Calculations on the point defect C_N (site 2 of 2) in δ-molybdenum mononitride (#186) (1 in 16) with PBE yield a length of lattice vector a of 5.749 Å, a unit-cell parameter c of 5.659 Å, a doped-site bond distance d_avg, averaged over the 6 nearest neighbours of 2.165 Å and a relative variation of the volume per atom of 0.180 %.
Calculations on the point defect V_Al[0] (site 8 of 8) in Al8P3As5 (#160) (48-atom cell, from the pure elements) with PBE (remark: doubtful: it includes the strain energy of another functional's geometry) yield a formation energy of 3.72 eV.
Calculations on Y substituting for Hf (4-fold site) in Hf2SnSiO8 (I-4m2) (1 in 4) with PBE (remark: doubtful: the moment doesn't fit the electron count, so bands are partly filled on this k-mesh) yield a computed width of the largest electronic gap close to E_F of 3.462 eV and a computed E_gap (HOMO-LUMO) of 0.000 eV.
Calculations on the (110) surface of MgZn4O5 (I4/mmm) (6.4 Å film) with r²SCAN+D3(BJ)-ATM yield a valence band maximum below the vacuum level of 5.07 eV.
With PBE, we obtain for zircon-type lutetium orthovanadate(110) (#141) (7.5 Å film) a computed E_g^dir of 2.607 eV. Measurements on bulk LuVO4 (I41/amd) find a band gap of 3.87 eV (luminescence excitation spectra).
Calculations on In2SnSiO7(010) (#8) (13.3 Å film) with SevenNet-0 (machine-learned potential) yield a specific surface energy of 0.91 J m⁻².
With PBEsol+D3, we obtain for a 2D sheet of SnHgSeTe (#160) (4 layers) (remark: doubtful) a vacuum work function of 4.64 eV.
With PET-OMAD-S (machine-learned potential), we obtain for L12 PtAu3 a Debye temperature from elastic wave velocities of 157.2 K.
Calculations on Si2CGe (#156) with LDA yield a DOS within ~0.2 eV of E_F of 0.182 states/eV per atom.
With PBE, we obtain for InGaAlP3(11-20) (#156) (8.0 Å film) a specific surface energy of 0.66 J m⁻².
With TPSS, we obtain for the (001) surface of NaSbO2 (C2/c) (8.7 Å film) a valence band maximum below the vacuum level of 4.58 eV.
Calculations on CdZnTe2(11-20) (#156) (9.0 Å film) with PBEsol yield an EA of 3.77 eV.
Calculations on RuCoSi2(001) (#4) (9.1 Å film) with PBE yield a vacuum work function of 4.61 eV.
With PBEsol, we obtain for Pb6SSe2Te3 (#12) a mean atomic volume of 30.2 Å^3/atom.
Calculations on a (010) film of PtSi (about 7 Å thick, with Ti for the outermost Pt) with PBEsol (remark: doubtful) yield a vacuum work function of 4.06 eV.
With EAM (force field), we obtain for Co2Pd3PtNi2 (Amm2) a speed of sound (shear waves, polycrystal) of 2.214 km/s and a Debye temperature from elastic wave velocities of 315.5 K.